Simulation summary

Formula & Symmetry & System & Method & Result & lab value \\
\hline
FePd₂ZnP & P4/nmm, No. 129 & - & DFT-r2SCAN & maximum local magnetic moment 2.38 Bohr magnetons; magnetization 0.00 T; absolute DOS spin polarization at E_F 0.00 %; ferromagnetic stabilization energy relative to the lowest competing magnetic order -190 meV per magnetic atom & - \\
Bi₂PN & Cmc2₁, No. 36 & - & r2SCAN+rVV10 & D_calc 7.60 g cm⁻³; signed distance to the hull of all other phases (positive above) 264 meV/atom; cohesive energy (E_coh) 3.28 eV/atom; DOS at E_F 0.10 per eV per atom & - \\
MnSn(OH)₆ & R3̄, No. 148 & - & r2SCAN+rVV10 & D_calc 3.81 g cm⁻³; signed distance to the hull of all other phases (positive above) -24 meV/atom; cohesive energy (E_coh) 4.13 eV/atom & MnSn(OH)6 (tetrawickmanite, P42/n): density = 3.65 g/cm³ \\
NbW₃O₈ & Fmmm, No. 69 & - & r2SCAN+U & calculated energy band gap 0.71 eV & - \\
HfRu₂Te₆ & Pnma, No. 62 & - & r2SCAN+rVV10 & D_calc 8.59 g cm⁻³; signed distance to the hull of all other phases (positive above) 119 meV/atom; cohesive energy (E_coh) 4.38 eV/atom; DOS at E_F 0.19 per eV per atom & - \\
ScMgCBr & P6₃mc, No. 186 & - & DFT-r2SCAN & enthalpy of formation -0.92 eV/atom & - \\
AlB₈ & C2/m, No. 12 & - & DFT-r2SCAN & signed distance to the hull of all other phases (positive above) 22 meV/atom; cohesive energy (E_coh) 5.92 eV/atom; DOS at E_F 0.02 per eV per atom & - \\
HfW₂O₆ & Pnnm, No. 58 & - & DFT-r2SCAN & enthalpy of formation -2.59 eV/atom & - \\
YMn3AlGe & P-6m2 & - & DFT-r2SCAN & enthalpy of formation -0.32 eV/atom & - \\
CoSnNbO₆ & Pnc2, No. 30 & - & r2SCAN+U+rVV10 & enthalpy of formation -2.08 eV/atom & - \\
Si₄O₈(O₂) & P1, No. 1 & - & r2SCAN+rVV10 & enthalpy of formation -2.57 eV/atom & - \\
MgGa2SiO6 & Cmcm & - & DFT-r2SCAN & calculated E_g^dir 4.60 eV & - \\
Ge₃Sb₄ & P2₁/m, No. 11 & - & r2SCAN+rVV10 & enthalpy of formation 0.03 eV/atom & - \\
ZrSn2O6 & Pbcn & - & r2SCAN+rVV10 & enthalpy of formation -2.54 eV/atom & - \\
MgPd₆Ga₈ & R3̄, No. 148 & - & DFT-r2SCAN & enthalpy of formation -0.57 eV/atom & - \\
Ba₂Ge & Fm3̄m, No. 225 & - & DFT-r2SCAN & volume 43.0 A^3/atom & Ba2Ge (Pnma): volume = 38.42 Å³/atom (diffraction) \\
GaSbO4 & Pnc2 & no spin & DFT-r2SCAN & volume 10.6 A^3/atom & - \\
CoBTe₃ & P3̄, No. 147 & - & r2SCAN+rVV10 & enthalpy of formation 0.08 eV/atom & - \\
Nb₆BiSb & Fmmm, No. 69 & (351) slab & DFT-r2SCAN & electron work function 3.90 eV & - \\
La₂ZrO₅ & Pnma, No. 62 & - & DFT-r2SCAN & enthalpy of formation -3.71 eV/atom & - \\
Au2ScRuO6 & Imma & - & DFT-r2SCAN & volume 12.4 A^3/atom & - \\
CeScCdH₇ & P4/nmm, No. 129 & - & r2SCAN+rVV10 & D_calc 4.70 g cm⁻³; signed distance to the hull of all other phases (positive above) 197 meV/atom; cohesive energy (E_coh) 2.94 eV/atom; DOS at E_F 0.11 per eV per atom & - \\
AlGe & Pbca, No. 61 & - & DFT-r2SCAN & enthalpy of formation 0.06 eV/atom & - \\
Ti₃RuGa₂Ge₃ & P1, No. 1 & - & DFT-r2SCAN & total magnetic moment per atom 0.00 μB/atom & - \\
FeTiSnO6 & P-421m & - & r2SCAN+U+rVV10 & D_calc 5.42 g cm⁻³; signed distance to the hull of all other phases (positive above) 74 meV/atom & - \\
NiAlAsSe & P3̄m1, No. 164 & - & r2SCAN+rVV10 & enthalpy of formation -0.43 eV/atom & - \\
NiPd₂Au & P4/mmm, No. 123 & - & DFT-PBEsol & enthalpy of formation 0.02 eV/atom & - \\
MgHfZn₂ & R3m, No. 160 & - & DFT-r2SCAN & volume 17.5 A^3/atom & - \\
Mg2InO4 & P1 & - & DFT-r2SCAN & enthalpy of formation -2.25 eV/atom & - \\
ThCuAsSe & P2₁/c, No. 14 & - & HSEsol & volume 21.1 A^3/atom & - \\
AlTi₂N₃ & P4/mmm, No. 123 & - & DFT-r2SCAN & total magnetic moment per atom 0.00 μB/atom & - \\
YTiN₂ & P4/nmm, No. 129 & - & DFT-r2SCAN & total magnetic moment per atom 0.00 μB/atom & - \\